{"formula": "Sn2CoMnO6", "sg": "R3", "case": "(0001) biaxial strain, ε = -2.4%", "xc": "MACE-MPA-0 (machine-learned potential)", "volume [Å³/atom]": 12}
{"formula": "NaLiAg2In4S8", "sg": "C2", "case": "+1.5% biaxial strain in the (001) plane", "xc": "DFT (PBEsol)", "maximum first-shell In–neighbour separation r_max [Å]": 2.502, "strain component in the direction normal to (001) [%]": -1.520}
{"formula": "ZrSe", "sg": "P63/mmc", "xc": "r2SCAN meta-GGA", "frequency of the lowest Γ-point optical mode (negative values denote imaginary frequencies) [cm⁻¹]": 161.8}
{"formula": "magnesium oxide (MgO)", "xc": "r2SCAN meta-GGA", "harmonic mean of the directional hole effective masses [m0]": 0.903}
{"formula": "SnPd3", "sg": "Pmmn", "case": "(100) biaxial strain, ε = +0.8%", "xc": "PET-OMat-S (machine-learned potential)", "volume [Å³/atom]": 17, "expt.": "unstrained SnPd3 (Pm-3m): volume = 15.71 Å³/atom (diffraction)"}
{"formula": "MgSnGe2N4", "sg": "Cm", "xc": "DFT (PBEsol)", "effective mass of electrons [m0]": 0.57}
{"formula": "AlScCu2O4", "sg": "P-3m1", "xc": "PBEsol+U", "effective mass of electrons [m0]": 0.55}
{"formula": "wurtzite indium antimonide", "sg": "P63mc", "case": "(0001) biaxial strain, ε = +0.8%", "xc": "DFT (PBE)", "energy relative to the unstrained structure [meV per atom]": 1.161, "average in-plane normal stress (+ tensile, − compressive) [GPa]": 0.631}
{"formula": "InGa2As2Sb", "sg": "P3m1", "xc": "PET-OMAD-S (machine-learned potential)", "enthalpy of formation [eV/atom]": -0.1}
{"formula": "Ti2Ni3PtSi2", "sg": "Pm", "xc": "DFT (PBE)", "volume [Å³/atom]": 13}
{"formula": "MoW2NbSe8", "sg": "Pmm2", "case": "(010) biaxial strain, ε = +0.75%", "xc": "r²SCAN+D3(BJ)", "energy relative to the unstrained structure [meV per atom]": 1.597, "average in-plane normal stress (+ tensile, − compressive) [GPa]": 1.646}
{"formula": "TiHfGeSi3", "sg": "C2", "case": "(010) biaxial strain, ε = -2.4%", "xc": "DFT (PBE)", "DOS near E_F (about ±0.2 eV) [states/eV per atom]": 0.334, "energy relative to the unstrained structure [meV per atom]": 23.86, "average in-plane normal stress (+ tensile, − compressive) [GPa]": -10.51}